Task: estimate the HISS result for IrPb (space group P63/mmc).
Answer: volume 20.4 Å3/atom
When it is measured, the volume is 19.21 Å³/atom (diffraction).

Task: estimate the rev-vdW-DF2 result for TiHfB2 (space group Amm2).
Answer: density of states within about 0.2 eV of the Fermi energy 0.555 states/eV per atom and mean magnitude of the group velocity on the Fermi surface 3.734 10⁵ m/s

Task: estimate the rev-vdW-DF2 result for AsSeBr (space group P3m1) (on the lattice of AsSeCl).
Answer: theoretical smallest direct gap 0.996 eV

Q: What does GW (G0W0@r2SCAN) give for Zn4STe3 (space group Pmm2)?
A: The theoretical band gap E_g is 2.07 eV.

Q: What does PET-OMat-S (machine-learned potential) give for Cd3BeS2Se2 (space group R3m) (remark: without LO-TO splitting)?
A: The top zone-centre optical mode is 575 cm-1.

Task: estimate the PBEsol result for CaVO3 (space group R3c) (on the lattice of CaNbO3).
Answer: net magnetization 0.20 μB/atom

Q: What does LDA give for KZn2BS3Cl2 (space group R32)?
A: The formation energy per atom is -1.04 eV atom⁻¹.

Task: estimate the r²SCAN result for Nb2VCN2 (space group Cm).
Answer: density of states within about 0.2 eV of the Fermi energy 0.508 states/eV per atom, directionally averaged bare plasma frequency 3.340 eV and ρ × λ (directional average) 13.96 10⁻¹⁶ Ω m²

Task: estimate the PBEsol result for Ga4B2As3Sb3 (space group P3m1) (+1% biaxial strain in the (0001) plane) (remark: without LO-TO splitting).
Answer: top zone-centre optical mode 624 cm-1

Q: What does r²SCAN give for Ba2ZnH6 (space group P-3m1) (+2.4% (0001) biaxial strain)?
A: The total (electronic + ionic) dielectric constant is 17.1.

Q: What does HSE06 give for Cs2KCo3Se6 (space group C2/m) (+1.2% (100) biaxial strain)?
A: The min. optical phonon freq. at Γ (imag. as negative) is 46.29 cm-1.

Task: estimate the r2SCAN+SOC result for TiAgCu4 (space group F-43m).
Answer: formation energy per atom -0.04 eV atom⁻¹